compound, space group, system, functional, remark, result, expt.
HfNbO4, "Cmmm, orthorhombic", -, MACE-MPA-0 (machine-learned potential), -, atomic volume 13 Å³ per atom, -
Co7Zn6Ge2, "Fd-3m, cubic", -, PBE, -, atomic volume 12 Å³ per atom, -
CsAlH4, "Cmc2_1, orthorhombic", -, PBE, -, formation enthalpy -0.2 eV per atom, CsAlH4 (phase not stated): formation enthalpy -164.8 kJ/mol (single crystal)
Au2BiAsO8, C2, -, HSEsol, -, calculated lowest direct bandgap 2.582 eV, -
wurtzite GaSb, -, "biaxial ε_∥ = +2%, (10-10) plane", PBEsol, -, atomic volume 29 Å³ per atom, -
Cu2GaAlO4, P2/m, -, SevenNet-0 (machine-learned potential), -, formation enthalpy -1.7 eV per atom, -
LiNiP, "Pnma, orthorhombic", -, LDA, -, atomic volume 12 Å³ per atom, -
Zr2TiS3Se3, "P3m1, trigonal", -, optB88-vdW, doubtful: the gap is so narrow that the bands may be inverted, hole conductivity effective mass (directional harmonic mean) 0.181 m_0, -
Ba2AlTaO6, Fm-3m, started as R-3, HSE06@PBE, -, calculated lowest direct bandgap 5.479 eV, -
NbTi3O8, "C222, orthorhombic", -, MACE-MPA-0 (machine-learned potential), -, incompressibility 137 GPa, -
CdZn3O4, Pm, -, SevenNet-0 (machine-learned potential), -, atomic volume 13 Å³ per atom, -
wurtzite InSb, -, under +1.5% shear between [0001] and [11-20], PET-OMat-S (machine-learned potential), without LO-TO splitting, highest-frequency Γ mode without LO–TO splitting 163 cm⁻¹, "unstrained InSb (zincblende, F-43m): highest zone-centre phonon 179.6 cm⁻¹ (300 K, polarized micro-Raman)"